First-principles data

CaBrCl (P2/m) (+1.2% biaxial strain in the (001) plane) was studied in PBE, where its orientationally averaged effective hole mass (harmonic average) equals 2.028 m₀.
Within r2SCAN, Sr2ZrTiO6 (P4/mmm, no. 123) is found to have a calculated E_gap of 2.18 eV.
Within PBEsol, Si9C (Cm, no. 8) is found to have a calculated E_gap of 0.00 eV.
NiCu2 (Fm-3m) was studied in r2SCAN, where its V/N equals 13.2 Å3/atom.
LaSbFe2O6 (R3) was studied in PBEsol, where its V/N equals 11.4 Å3/atom.
Within rigid-ion Morse (force field), Mg2Zn3O5 (Imm2, no. 44) (-4.5% axial strain in the [100] direction) is found to have a ΔE vs. the undeformed cell of 8.263 meV atom⁻¹ and a uniaxial stress (tension positive) of -5.229 GPa.
GePtS2Se2 (P2/m) (on the lattice of HfPtS2Se2) was studied in rVV10, where its calculated E_gap equals 0.43 eV.
Ba2PbSnO6 (P4/mmm, no. 123) was studied in PW91, where its shear modulus (VRH average) equals 73.41 GPa, its E_VRH equals 180.9 GPa, its c11 equals 235.6 GPa, its c12 equals 53.07 GPa, its c13 equals 51.53 GPa and its c33 equals 228.4 GPa.
Within r2SCAN+rVV10, AlB3N3As (P3m1, no. 156) is found to have a density of states within about 0.2 eV of the Fermi energy of 0.198 states/eV per atom.
HfNbTi2O8 (Pmmm, no. 47) was studied in PBE (remark: doubtful), where its density of states within about 0.4 eV of the Fermi energy equals 0.330 states/eV per atom and its spin polarization near the Fermi level equals 20.04 %.
NbPtS4 (P2/m) (on the lattice of NbPtSe4) was studied in PBE+D3(BJ), where its calculated E_gap equals 0.00 eV.
Within PBEsol, Ag3Cu3SnGe (Pmm2, no. 25) is found to have a V/N of 15.5 Å3/atom.
molybdenum tetraboride (Immm, no. 71) (+2% biaxial strain parallel to (001)) was studied in r2SCAN, where its density of states within about 0.2 eV of the Fermi energy equals 0.088 states/eV per atom.
MnFeNi6 (P4/mmm, no. 123) ((001) biaxial strain, ε∥ = +2.4%, ε⊥ = 0) was studied in PBE, where its calculated E_gap equals 0.00 eV.
NiCu (I41/amd, no. 141) (+2.25% biaxial strain parallel to (001)) was studied in PBE, where its density of states at the Fermi level equals 1.074 states/eV per atom, its mean magnitude of the group velocity on the Fermi surface equals 1.894 10⁵ m/s and its ΔE vs. the undeformed cell equals 4.137 meV atom⁻¹.
Within PBE, BaSrIn2O5 (Cc, no. 9) (remark: without LO-TO splitting) is found to have a highest phonon wavenumber at q = 0 (without LO–TO splitting) of 617 cm-1.
Within MACE-MPA-0 (machine-learned potential), KLaTe2 (R-3m, no. 166) (-3% axial strain in the [1-100] direction) is found to have a V/N of 39.6 Å3/atom. As measured, unstrained KLaTe2 (R-3m) has a volume of 38.36 Å³/atom (diffraction).
Within PBE, LaGdCu2O4 (C2/m, no. 12) (remark: doubtful) is found to have an electron effective mass m* of 9.18 m₀.
Hf3Zr2N5 (R-3m, no. 166) (-0.5% biaxial strain parallel to (0001)) was studied in MACE-MPA-0 (machine-learned potential), where its ΔE vs. the undeformed cell equals 0.780 meV atom⁻¹ and its average in-plane stress (σxx + σyy)/2 (tensile > 0) equals -2.118 GPa.
calcite-type indium orthoborate (R-3c, no. 167) was studied in revTPSS, where its calculated smallest direct gap equals 3.248 eV.
IGZO (R3m, no. 160) was studied in PBE, where its calculated smallest direct gap equals 1.113 eV. In the lab, InGaZnO4 (R-3m) shows a band gap of 3.5 eV (single crystal).
Within r2SCAN+D4, a sheet of NaGaSSe (remark: doubtful) is found to have a workfunction of 6.01 eV.
Within HSE06@PBE, a nanosheet of Hf2ZrS2Se4 (ΔL/L0 = +2.25% along the in-plane direction orthogonal to a shortest lattice vector, other dimensions clamped) is found to have a calculated E_gap of 1.75 eV.
Within PBEsol, TiMoCo4 (F-43m, no. 216) is found to have a V/N of 11.7 Å3/atom.
Within PW91, a sheet of YTeI (on the lattice of BiTeI) is found to have an electron effective mass m* of 0.75 m₀.
Within EAM (force field), Ta2Mo3Co3 (Amm2) (at 5 GPa) is found to have a V/N of 14.2 Å3/atom.
KTlI2 (P-3m1) was studied in PBE0@PBE, where its calculated smallest direct gap equals 4.296 eV.
Within PBEsol0, In2SeS (P-3m1, no. 164) (P3m1-type order, 0% pairs of dissimilar atoms) (remark: doubtful: it includes the strain energy of another functional's geometry) is found to have a total energy minus that of the P-6m2 configuration in which 33% of pairs are unlike of -0.639 meV atom⁻¹.
B1 lithium chloride was studied in PBE, where its D_calc equals 2.068 g cm⁻³, its average nearest-neighbor distance equals 2.572 angstrom, its unit-cell parameter a equals 5.145 angstrom and its mean bond length between the Li site and its 6 nearest neighbours equals 2.572 angstrom. Experiment gives LiCl (Fm-3m) a density of 2.07 g/cm³ (rock-salt) and a = 5.14 Å (298 K).
Within PBE, Nb2CN (P4/mmm, no. 123) is found to have a density of states within about 0.2 eV of the Fermi energy of 0.433 states/eV per atom and a mean magnitude of the group velocity on the Fermi surface of 7.913 10⁵ m/s.
A nanosheet of SnGeS2 (-0.75% in-plane uniaxial strain perpendicular to the shortest lattice vector) was studied in HSE06@PBE, where its calculated smallest direct gap equals 1.992 eV.
Within PBEsol, rutile hafnium dioxide (P42/mnm, no. 136) (remark: doubtful) is found to have a unit-cell parameter a of 4.830 angstrom and a mean bond length between the Hf site and its 6 nearest neighbours of 2.085 angstrom.